DFT results

When Ac₂SiI₂ [P-3m1, no. 164] (+2% biaxial strain in the (0001) plane) is calculated with rMS-RPBEl, the m_h* (harmonic average over directions) is 0.602 m_0.

When AsN₉ [R-3, no. 148] (on the lattice of SbN9) is calculated with r2SCAN+D3(BJ), the m_h* (harmonic average over directions) is 2.573 m_0.

We ran PBEsol on Mg₂SnZn₂Te₅ [I-4m2, no. 119] and found that its m_h* (harmonic average over directions) is 0.797 m_0.

When Mg2ZnCdSeTe3 [Pm] is calculated with rSCAN, the m_h* (harmonic average over directions) is 0.431 m_0.

We ran r2SCAN on MgSnN2 [Cm] (remark: doubtful) and found that its m_h* (harmonic average over directions) is 1.463 m_0.

When Cs₂ZnSi [Cmcm, no. 63] is calculated with PBEsol+D3(BJ), the m_h* (harmonic average over directions) is 0.548 m_0.

We ran LDA on 1T-Lu₂CCl₂ and found that its m_h* (harmonic average over directions) is 0.864 m_0, its arithmetic mean of the Voigt and Reuss shear moduli is 28.31 GPa, its polycrystalline Young's modulus (Hill) is 71.00 GPa, its C11 is 171.8 GPa and its C12 is 38.56 GPa.

When Ba2OPo [P4/nmm] is calculated with PBEsol, the m_h* (harmonic average over directions) is 0.545 m_0, the arithmetic mean of the Voigt and Reuss shear moduli is 16.81 GPa, the polycrystalline Young's modulus (Hill) is 43.79 GPa, the C11 is 62.48 GPa and the C12 is 44.26 GPa.

When BaSF [C2/m, no. 12] is calculated with PBEsol (remark: doubtful), the m_h* (harmonic average over directions) is 2.354 m_0.

We ran r2SCAN on Mg₂ZnHgTe₄ [Aem2, no. 39] and found that its m_h* (harmonic average over directions) is 0.310 m_0 and its configurational energy (Pm ordering taken as zero) is 0.515 meV/atom.

When barium metaniobate [Pmma, no. 51] is calculated with EV93, the m_h* (harmonic average over directions) is 2.285 m_0.

When Ba₃MoO₆ [C2/m, no. 12] (+2.25% shear strain between [100] and [010]) is calculated with r2SCAN, the m_h* (harmonic average over directions) is 1.865 m_0, the strain energy is 0.211 meV/atom and the shearing stress (τ) is 0.189 GPa.

We ran r2SCAN on BaYLiSSe₂ [Cmcm, no. 63] (on the lattice of BaScLiSSe2) and found that its m_h* (harmonic average over directions) is 0.491 m_0.

When a two-dimensional crystal of Ge₂Bi₂Se₅ is calculated with HSE06 (remark: doubtful), the m_h* (harmonic average over directions) is 1.031 m_0.

When CsLaS₂ [R-3m, no. 166] is calculated with LDA (remark: doubtful), the m_h* (harmonic average over directions) is 0.770 m_0.

In experiments on MoSe2 (P63/mmc), the hole mass is 0.6 m_e (monolayer, 80 K, micro-ARPES). When 3R-molybdenum(IV) selenide (-1% uniaxial strain along [0001]) is calculated with HLE17, the m_h* (harmonic average over directions) is 1.077 m_0.

When C₂H₆Mg [P2₁/c, no. 14] is calculated with r2SCAN+D3(BJ)-ATM+SOC, the m_h* (harmonic average over directions) is 3.003 m_0.

We ran r2SCAN on Ca2ZrPbO6 [P21/c] (remark: doubtful) and found that its m_h* (harmonic average over directions) is 1.242 m_0.

We ran r2SCAN+rVV10 on GaAl4As5 [I-4m2] (+1% uniaxial strain along [110]) and found that its m_h* (harmonic average over directions) is 0.256 m_0.

We ran r2SCAN+D4 on C₂Cl₄N₃P [Cmcm, no. 63] (at 0.5 GPa) and found that its m_h* (harmonic average over directions) is 1.704 m_0.

We ran TASK on AgCu₂PSe₄ [P-42m, no. 111] and found that its m_h* (harmonic average over directions) is 0.840 m_0.

We ran r2SCAN+D3(BJ) on InGa₃S₄ [R3m, no. 160] and found that its m_h* (harmonic average over directions) is 0.449 m_0.

When InAlTeSe₂ [Cm, no. 8] is calculated with rVV10 (remark: doubtful: the gap is so narrow that the bands may be inverted), the m_h* (harmonic average over directions) is 0.594 m_0.

We ran mBJ on RbKC₂O₂ [Cmcm, no. 63] (-3% uniaxial strain along [010]) (remark: doubtful) and found that its m_h* (harmonic average over directions) is 3.823 m_0.